| Compound | Symmetry | System | Functional | Remark | Volume [Å³/atom] | measured |
|---|---|---|---|---|---|---|
| orthorhombic ordered Zn₀.₅Cd₀.₅At₂ | P222₁ | 2 + 2 superlattice | DFT-PBEsol | - | 41.1 | - |
| In4GaAs3Sb2 | R3m | +1.5% biaxial strain in the (11-20) plane | SOGGA | - | 29.8 | - |
| tetragonal ScMgNO | P4/mmm | at 3 GPa | DFT-PBEsol | - | 10.3 | - |
| tetragonal CoNbSi₂ | P4/nmm | - | PET-OMat-S (machine-learned potential) | - | 13.9 | - |
| SeO2 | Ama2 | - | SevenNet-0 (machine-learned potential) | doubtful: it relaxed to a cell whose proportions differ from the given one's by over 8% | 16.6 | SeO2 (P42/mbc): volume = 14.75 Å³/atom (286 K, diffraction) |
| tetragonal SnCu₂Ca | P4/mmm | - | vdW-DF3-opt2 | - | 18.9 | - |
| CaZnO2 | Pnma | - | DFT-PBEsol | - | 11.7 | - |
| rhombohedral ZrO₂ | R3̄m | - | rVV10 | - | 12.9 | ZrO2 (P21/c): volume = 11.70 Å³/atom (diffraction) |
| tetragonal Al₂BP₂As | I4̄m2 | -1% uniaxial strain along [100] | DFT-PBEsol | - | 17.9 | - |
| γ-GeTe | Pnma | +3% biaxial strain in the (001) plane | r2SCAN+rVV10 | - | 28.4 | unstrained GeTe (Fm-3m): volume = 26.81 Å³/atom (diffraction) |
| hexagonal ordered Sn₀.₅Ge₀.₅ | P6̄m2 | -1.5% uniaxial strain along [0001] | r2SCAN+SOC | - | 28.5 | - |
| cubic PtRhMnSc | F4̄3m | - | DFT (r2SCAN) | - | 15.8 | - |
| scheelite-type ZnCaF₄ | - | - | DFT (r2SCAN) | - | 12.6 | volume = 13.00 Å³/atom (diffraction) |
| hexagonal CdLaMg₂P₃ | P6₃/mmc | - | DFT (r2SCAN) | - | 24.0 | - |
| rhombohedral TaBi₂NaO₆ | R3 | - | DFT (r2SCAN) | - | 14.3 | - |
| trigonal Hg₅ZnSe₄Te₂ | P3m1 | - | optPBE-vdW | - | 32.1 | - |